TPSS gives NaLaHf2O6 in P4/mmm (on the lattice of NaLaTi2O6) a calculated band gap Eg of 3.9 eV.
Experiment gives Ti2Ni (Fd-3m) a = 11.333 Å (f.c.c., Fe3W3C type). DFT-PBEsol gives Ti2Ni in Fd-3m (remark: doubtful: the cell may not be fully relaxed) an a-axis lattice constant of 11.14 angstrom, a density ρ of 5.931 g cm⁻³, a nearest-neighbor distance averaged over all atoms of 2.504 angstrom, a min. Ni–1NN distance of 2.448 angstrom and a maximum distance from Ni to its first-shell neighbors of 2.861 angstrom.
DFT-PBEsol predicts that L10 NiZn in P4/mmm ((001)-plane biaxial strain: +2%) has a lowest zone-center optical phonon frequency (negative if imaginary) of 253.1 cm-1.
r2SCAN+D3(BJ) gives HfSnS4 in P-3m1 (+1.6% [11-20] uniaxial strain, lateral dimensions fixed) a conduction-band effective mass of 0.48 mₑ.
WC gives CsGeBrI2 in Cm a hole effective mass mh* harmonically averaged over directions of 0.106 mₑ.
HSE06@PBE predicts that InB5Al2N8 in I-4m2 has a calculated band gap Eg of 4.4 eV.
RPBE gives Sc3AlN4 in Pm-3m an atomic volume of 11 Å^3/atom.
DFT-PBE predicts that Ta3Mo2C5 in Immm has an a-axis lattice constant of 3.123 angstrom, a lattice constant b of 4.437 angstrom, a unit-cell edge length c of 15.73 angstrom, a density ρ of 12.10 g cm⁻³, a nearest-neighbor distance averaged over all atoms of 2.211 angstrom and a min. Ta–1NN distance of 2.208 angstrom.
DFT-PBEsol predicts that MgZn2Se3 in P3m1 has a hole effective mass mh* harmonically averaged over directions of 0.281 mₑ, a polycrystalline shear modulus in the Voigt-Reuss-Hill approximation of 22.15 GPa, a Young's modulus (Voigt–Reuss–Hill average) of 58.96 GPa, an elastic tensor component C11 of 94.46 GPa and an elastic tensor component C12 of 42.14 GPa.
PBEsol+D3 predicts that Ga5AlP2As4 in R3 (under 2 GPa pressure) has a conduction-band effective mass of 0.13 mₑ.
r2SCAN+rVV10 predicts that CdMn3S4 in P-3m1 (under 1.5 GPa pressure) has a max. atomic spin moment ms of 4.323 μB.
PET-OMAD-S (machine-learned potential) gives IrCoSi2 in P21 (+2.4% uniaxial strain along [001], other dimensions held) an E_strained − E_unstrained of 6.001 meV atom⁻¹ and a σ_uniaxial (tensile > 0) of 6.411 GPa.
PBE+D3(BJ) gives BiYO2Te in I4mm (+2.4% [100] uniaxial strain, lateral dimensions fixed) (remark: doubtful) an average ε∞ of 11.60.
HSE06@PBE predicts that YInSi2O7 in C2 has a calculated min. direct gap of 5.227 eV.
DFT-r2SCAN gives AuIn2Sb2 in C2/c a calculated band gap Eg of 0.0 eV.
SevenNet-l3i5 (machine-learned potential) gives CaCuOS in Pmmm an atomic volume of 16 Å^3/atom.
DFT-PBE predicts that a two-dimensional structure of ordered Hf0.5Zr0.5S2 (+1.2% uniaxial strain along the shortest lattice vector) has an E_strained − E_unstrained of 1.262 meV atom⁻¹ and a σ2D (uniaxial, tensile positive) of 0.872 N/m.
LDA+U gives Pb2ScVO6 in Amm2 (lattice parameters set to Pb2ScNbO6 values) a hole effective mass mh* harmonically averaged over directions of 0.579 mₑ.
Measurements on HfO2 (P21/c) find a volume of 11.53 Å³/atom (diffraction). MACE-MPA-0 (machine-learned potential) gives polar orthorhombic HfO2 in Pca21 an atomic volume of 11 Å^3/atom.
GLLB-SC gives ordered Ga0.5Al0.5As in P3m1 a conduction-band effective mass of 0.09 mₑ.
DFT-PBEsol gives TaMoO4 in P21/c a density ρ of 8.360 g cm⁻³, a nearest-neighbor distance averaged over all atoms of 1.988 angstrom, an a-axis lattice constant of 5.597 angstrom, a lattice constant b of 4.920 angstrom, a unit-cell edge length c of 5.661 angstrom and a β (conventional cell) of 119.7 deg.
MACE-MPA-0 (machine-learned potential) predicts that HfGe2SiO8 in C2 has a lowest zone-center optical phonon frequency (negative if imaginary) of 50.08 cm-1.
PET-OMAD-S (machine-learned potential) predicts that CdZn3S2Te2 in Cmm2 ([001] axis strained uniaxially by +1.5%) has an E_strained − E_unstrained of 0.715 meV atom⁻¹ and a σ_uniaxial (tensile > 0) of 0.628 GPa.
DFT-PBE predicts that Pt2Ru2GeSi3 in Pm ((001)-plane biaxial strain: +1.5%) (remark: doubtful) has a DOS within ~0.2 eV of EF of 0.150 states/eV per atom.
DFT-PBEsol predicts that Mg3ZnS4 in Pm-3m (-1.5% biaxial strain in the (001) plane) (remark: without LO-TO splitting) has a top zone-centre optical mode of 346 cm-1.
DFT (LDA) gives Mg2PCl in P-6m2 an atomic volume of 22 Å^3/atom.
DFT-PBEsol gives Pd3In2PCl in R3m (under 7.5 GPa pressure) a DOS within ~0.2 eV of EF of 0.352 states/eV per atom.
RPBE predicts that B2 NbRu in Pm-3m (remark: without LO-TO splitting) has a top zone-centre optical mode of 118 cm-1.
AM05 predicts that BaTiO3 in I4/m has a hole effective mass mh* harmonically averaged over directions of 2.170 mₑ.
DFT-PBEsol predicts that PbAsO3 in Fm-3m (remark: doubtful) has a hole effective mass mh* harmonically averaged over directions of 5.774 mₑ.
DFT-PBEsol predicts that ordered Ga0.5Al0.5Sb in R3m ((0001)-plane biaxial strain: +1%) has an atomic volume of 29 Å^3/atom.
SevenNet-l3i5 (machine-learned potential) predicts that ZnHfO3 in R3c has a B0 of 147 GPa.